Simulation summary

We ran r2SCAN on Y2MnCo2Ni [C2/m, No. 12] and found that its formation energy is -0.2 eV per atom. When MnFeO2(OH)2 [Fdd2] is calculated with r2SCAN+U, the mass density is 4.40 g/cc. We ran r2SCAN on SrCa(CO3)2 [Pmc21] and found that its formation energy is -2.4 eV per atom. We ran HSE06 on Pr2MgO4 [Cmce, No. 64] (remark: 4f levels left out) and found that its computed smallest valence-to-conduction band separation at the same k-point is 4.76 eV. When ordered Na0.2Li0.8F [I4/m, No. 87] is calculated with r2SCAN, the bulk modulus is 70 GPa. Experiment gives GaPO4 (P3121) a band gap of 7.1 eV. When low-cristobalite GaPO4 is calculated with r2SCAN, the computed smallest valence-to-conduction band separation at the same k-point is 5.36 eV. We ran r2SCAN on Ba2Zr2Fe2As4O [I4/mmm, No. 139] and found that its mass density is 5.90 g/cc, its formation energy ΔE_cp relative to the most competing phases is 76 meV atom⁻¹, its E_coh is 4.86 eV per atom and its N(E_F) is 0.30 per eV per atom. We ran r2SCAN on K4LiMg3H12 [Im-3m, No. 229] and found that its formation energy is -0.2 eV per atom. We ran r2SCAN on Re6Co6Si [R-3m, No. 166] and found that its mismatch between the occupied Co d states and those of Pd is 0.15 eV. When Li4BaTe3 [P4/mmm] is calculated with PBE0, the DFT-PBE0 energy gap E_g is 2.86 eV. We ran PBE on La2MgPd2 [P4/mbm, No. 127] and found that its net spin moment is 0.0 Bohr magnetons per atom. We ran r2SCAN on Ce2Mn8Al9 [R-3m, No. 166] and found that its formation energy is -0.3 eV per atom. When Rh8Hg3Zn3Sn2 [Pm-3m] is calculated with r2SCAN, the V/N is 15 A^3/atom. We ran r2SCAN on NaRuB2O6 [P21] and found that its formation energy ΔE_cp relative to the most competing phases is 43 meV atom⁻¹. In experiments on FeO(OH) (α, goethite, Pnma), the density is 4.26 g/cm³. We ran r2SCAN+U on FeO(OH) [Cc] and found that its mass density is 2.81 g/cc and its formation energy ΔE_cp relative to the most competing phases is 158 meV atom⁻¹. When FePO4 [C2/c, No. 15] is calculated with r2SCAN+U, the shear elastic modulus is 31 GPa and the modulus of elasticity is 74 GPa. Experiment gives Cu2ZnGeSe4 (tetragonal) a density of 5.54 g/cm³. When Cu2ZnGeSe4 [P-42c, No. 112] is calculated with r2SCAN, the mass density is 5.54 g/cc, the formation energy ΔE_cp relative to the most competing phases is 17 meV atom⁻¹ and the E_coh is 3.33 eV per atom. We ran r2SCAN on V4InGeC2 [P-6m2] and found that its net spin moment is 0.0 Bohr magnetons per atom. We ran r2SCAN+U on Be3Fe2Zr3O12 [Ia-3d, No. 230] and found that its computed energy gap is 2.8 eV. When ordered In0.75Ga0.25S [Cm, No. 8] is calculated with r2SCAN, the V/N is 26 A^3/atom. When Y2ScH3Te3 [P63/mmc, No. 194] is calculated with GW (G0W0@r2SCAN), the computed energy gap is 2.3 eV. We ran PBEsol on ThRu3Be2 [P6/mmm, No. 191] and found that its mass density is 10.56 g/cc and its N(E_F) is 1.11 per eV per atom. We ran PBE on YCo3Ni2 [P6/mmm, No. 191] and found that its net spin moment is 0.8 Bohr magnetons per atom. Experiment gives SnI2 (C2/m) a density of 5.28 g/cm³ (298 K) and a cohesive energy of 2.27 eV per atom (heats of formation). We ran r2SCAN+rVV10 on SnI2 [P-3m1, No. 164] and found that its mass density is 5.07 g/cc and its E_coh is 2.65 eV per atom.